Calculated properties

formula  symmetry  system  theory  remark  ΔHf [eV/atom]  measured
Cd3Hg3Se5Te  P3m1, no. 156  -  LAK  doubtful: it includes the strain energy of another functional's geometry  -0.41  -
ordered Zr1.5Ti0.5N  Amm2, no. 38  -  DFT-LDA  doubtful: it includes the strain energy of another functional's geometry  -1.56  -
Bi2Sb4Te6Se3  -  isolated sheet  GGA-PBEsol  -  -0.16  -
GaAlO3  R3c, no. 161  -  PBE+D3(BJ)  doubtful: it includes the strain energy of another functional's geometry  -2.45  -
rosiaite-type CaSb2O6  -  -  GGA-PBEsol  -  -1.97  -
Li4AgCl5  I4/mmm, no. 139  -  LAK  doubtful: it includes the strain energy of another functional's geometry  -1.85  -
ZrSc2Ru3P3  Amm2, no. 38  -  DFT-LDA  -  -1.28  -
TiO2-II  Pbcn  -  GGA-PBE  -  -3.04  TiO2 (phase not stated): formation enthalpy = -939.7 kJ/mol, or -3.246 eV/atom (298.15 K)
ordered Co3NiSi1.5Ge0.5  Pm, no. 6  -  MACE-MPA-0 (machine-learned potential)  -  -0.41  -
FeBiSbTe4  R3m  -  optB88-vdW  doubtful: it includes the strain energy of another functional's geometry  0.02  -
TiS2  P-3m1, no. 164  -  DFT-LDA  doubtful: it includes the strain energy of another functional's geometry  -1.46  formation enthalpy = -407 kJ/mol (powder, thermochemical tables of Kubaschewski et al.)
ordered Hf0.5Zr0.5VH4  R-3m, no. 166  -  DFT-LDA  doubtful: it includes the strain energy of another functional's geometry  -0.56  -
Sr3GaN3  P63/m, no. 176  -  GGA-PBE  -  -0.62  -
anti-CdI2-type Ta2C  -  -  optB86b-vdW  doubtful: it includes the strain energy of another functional's geometry  -0.66  formation enthalpy = -51 kcal/mol (298 K)
Na2Mg2SbAs  Pmma  -  GGA-PBE  doubtful: it includes the strain energy of another functional's geometry  -0.57  -
SnGeSi4O12  C2, no. 5  -  GGA-PBE  doubtful: it includes the strain energy of another functional's geometry  -2.33  -
Ti3Nb2C2N3  Imm2  -  GGA-PBEsol  -  -1.33  -
CsKAgSbCl6  F-43m, no. 216  -  PBEsol+D3  -  -1.63  -
ordered HfSn0.5Si0.5O4  Pmm2, no. 25  -  RPBE  doubtful: it includes the strain energy of another functional's geometry  -2.58  -
TiPd2Te4Se2  P3m1, no. 156  isolated sheet, 1 ML  PBE+D3(BJ)  -  -0.35  -
Ru2CoNi  Pmmm, no. 47  -  SevenNet-l3i5 (machine-learned potential)  -  0.16  -
ordered NbAs0.25P0.75  C2, no. 5  -  rSCAN  doubtful: it includes the strain energy of another functional's geometry  -1.01  -
SrPbBa2Ti4O12  I4/mmm  -  MACE-MPA-0 (machine-learned potential)  -  -3.05  -
ordered Cs0.5Li0.5Br0.25Cl0.75  P-4m2, no. 115  -  PET-OMat-S (machine-learned potential)  -  -1.98  -